Computed values

With RPA@r2SCAN, we obtain for KLi$_3$O$_2$ (potassium lithium oxide) (Pn$\bar{3}$m) an enthalpy of formation of -1.36 eV atom⁻¹. Calculations on intermetallic AuCu (I4$_1$/amd) with PET-MAD-S 1.6 (machine-learned potential) yield a volume per atom of 14.8 Å3/atom. Experimentally, AuCu (P4/mmm) has a volume of 14.39 Å³/atom (diffraction). With PET-MAD-S 1.6 (machine-learned potential), we obtain for intermetallic Nb$_7$Ta (I4/mmm) a volume per atom of 18.2 Å3/atom. With vdW-DF2, we obtain for TlMgYCl6 (P312) an elastic constant C$_{33}$ of 17.11 GPa, an elastic constant C$_{44}$ of 8.98 GPa, a Poisson's ratio from the Hill-averaged bulk and shear moduli of 0.325, a polycrystalline P-wave velocity of 3.109 km s⁻¹, a polycrystalline transverse sound velocity of 1.583 km s⁻¹ and an elastic-constant Debye temperature T$_D$ of 168.0 K. Calculations on EuGe2-type BaSi$_2$ (under an applied pressure of 4 GPa) with DFT (r2SCAN) (remark: doubtful) yield a density of states within about 0.2 eV of the Fermi energy of 0.335 states/eV per atom. Calculations on AlInLi$_2$Se$_2$S$_2$ (C2) with vdW-DF2 yield a formation energy referenced to the I$\bar{4}$ phases of Li$_2$InAlSe$_4$ and Li$_2$InAlS$_4$ of 5.417 meV/atom. Calculations on HfNF (R$\bar{3}$m) with DFT-PBEsol yield a m$_h$* (harmonic average over directions) of 1.352 m0, an isotropic shear modulus μ (Hill approximation) of 66.44 GPa, an E$_{Hill}$ of 178.6 GPa, an elastic constant C$_{11}$ of 326.2 GPa and an elastic constant C$_{12}$ of 165.7 GPa. With B3LYP, we obtain for SrInO6I (P312) a calculated lowest direct bandgap of 4.242 eV, an isotropic shear modulus μ (Hill approximation) of 41.04 GPa, an E$_{Hill}$ of 106.1 GPa, an elastic constant C$_{11}$ of 191.4 GPa, an elastic constant C$_{12}$ of 95.06 GPa and an elastic constant C$_{13}$ of 43.58 GPa. Calculations on intermetallic CrIr$_3$ (Pm$\bar{3}$m) (+1% [111] uniaxial strain) with DFT (r2SCAN) yield a length of lattice vector a of 3.815 Å, a density of 18.80 g cm⁻³, a mean nearest-neighbour (NN) spacing of 2.687 Å, a shortest Cr–X distance (X in the first shell) of 2.687 Å, a distance from Cr to its farthest first-shell neighbor of 2.708 Å and an average lateral strain of -0.157 %. Experiment gives unstrained CrIr3 (α', ordered Cu3Au type, Pm-3m) a = 3.801 Å. With rVV10, we obtain for TlSiS$_3$ (P$\bar{3}$1m) a volume per atom of 23.5 Å3/atom. With hybrid DFT (HSE06), we obtain for AlB2-type Ga$_2$Ba (remark: without LO-TO splitting) a highest Γ-point phonon frequency of 187 1/cm. With DFT-PBEsol, we obtain for Ir$_2$Si (iridium silicide) (Fm$\bar{3}$m) a bulk elastic modulus of 278 GPa.